PbSeO3 (lead(II) selenite) (P21/m), +1.6% biaxial strain in (001), no Poisson relaxation by HSE06@PBE => calculated band gap 3.84 eV [experimental value: unstrained PbSeO3 (P21/m): band gap = 3.17 eV]
In5AlP6 (P-4m2) by GFN1-xTB (tight binding) => volume per atom 25.6 Å^3/atom
Rb2SBr3I3 (R3m), +3% [0001]/[1-100] shear strain by GGA-PBEsol (remark: doubtful) => directionally averaged hole effective mass (harmonic mean) 0.799 mₑ
Al5InAs6 (P31m) by optB88-vdW (remark: doubtful: it includes the strain energy of another functional's geometry) => formation enthalpy -0.53 eV per atom
WCo3PtNi3 (P-4m2), -2% uniaxial strain along [110] by r²SCAN => unit-cell edge length a 3.610 Å, unit-cell edge length c 7.211 Å, mass density 12.93 g/cc, average nearest-neighbor distance 2.525 Å, minimum first-shell distance around W 2.523 Å, distance from tungsten to the furthest atom in its first coordination sphere 2.575 Å
CoNbAl6 (C2/m) by GGA-PBE => DOS within ~0.2 eV of EF 0.418 states/eV per atom
In4SbAs2P (P-42m) by PBE+D3 => lowest zone-center optical phonon frequency (negative if imaginary) 44.95 cm⁻¹
Ga5AlP4As2 (P3m1), +0.8% uniaxial strain parallel to [11-20] by WC => calculated band gap 0.45 eV
SrPbCl4 (P4/nmm) by r²SCAN+D3(BJ) => mass density 4.460 g/cc, average nearest-neighbor distance 2.823 Å, unit-cell edge length a 5.422 Å, unit-cell edge length c 11.06 Å, average distance from the Cl site to its first coordination shell 3.264 Å
Cu2PbO2 (C2/c), -2.25% isotropic strain within the (010) plane by HSE06 => calculated band gap 1.60 eV [experimental value: unstrained Cu2PbO2 (C2/c): band gap = 1.7 eV (powder, optical measurement)]
Sn2CGe (P-4m2), at a pressure of 2 GPa by GGA-PBEsol => unit-cell edge length a 3.875 Å, unit-cell edge length c 5.627 Å, mass density 6.328 g/cc, average nearest-neighbor distance 2.331 Å, minimum first-shell distance around Ge 2.547 Å, distance from germanium to the furthest atom in its first coordination sphere 2.547 Å
HfZrSe4 (R-3m), at 6 GPa by rev-vdW-DF2 => volume per atom 20.5 Å^3/atom
Pb2SSe, 2D slab, ΔL/L0 = +2% along the in-plane direction orthogonal to a shortest lattice vector, other dimensions clamped by r²SCAN (remark: doubtful) => EA 2.75 eV
CdInAlO4 (Imma), +4.5% isotropic strain within the (001) plane by optB86b-vdW => calculated minimum vertical band gap 1.162 eV
Y2Hf2O7 (yttrium hafnate) (C2/m) by HSE06@PBE => calculated minimum vertical band gap 6.109 eV
Li3Cr2Zn3 (P4mm), +1% biaxial strain in the (001) plane by GGA-PBE => volume per atom 15.9 Å^3/atom
Hf4TaC5 (I4/mmm) by LDA => DOS within ~0.2 eV of EF 0.186 states/eV per atom
HfTi5C3N3 (Cm), +1.2% isotropic strain within the (100) plane by GFN1-xTB (tight binding) => strain-induced change in total energy 4.077 meV per atom, direction-averaged in-plane stress σip (positive for tension) 5.104 GPa
In2NP (P-4m2) by LDA => volume per atom 19.6 Å^3/atom
In3GaSe4 (P3m1) by PBE+D3(BJ) (remark: without LO-TO splitting) => highest phonon wavenumber at q = 0 (without LO–TO splitting) 257 cm⁻¹
chalcopyrite silver indium ditelluride by GGA-PBEsol (remark: doubtful: the gap is so narrow that the bands may be crossed or inverted) => calculated minimum vertical band gap 0.088 eV [experimental value: smallest direct gap = 1.12 eV (300 K, absorption)]
cassiterite (tin(IV) oxide) by GGA-PBE => mass density 6.627 g/cc, average nearest-neighbor distance 2.090 Å, unit-cell edge length a 4.829 Å, unit-cell edge length c 3.239 Å, Sn-site bond length averaged over the 6 nearest neighbours 2.091 Å [experimental value: density = 7 g/cm³ (tetragonal), a = 4.73, c = 3.18 Å (cassiterite)]
PbGeCTe, 2D slab, in-plane strain: -2%, biaxial by LDA => strain-induced change in total energy 16.26 meV per atom, average in-plane stress σ2D (+ tensile, − compressive) -5.930 N/m
V2S3Se (P3m1) by PBE+D3(BJ) => volume per atom 17.1 Å^3/atom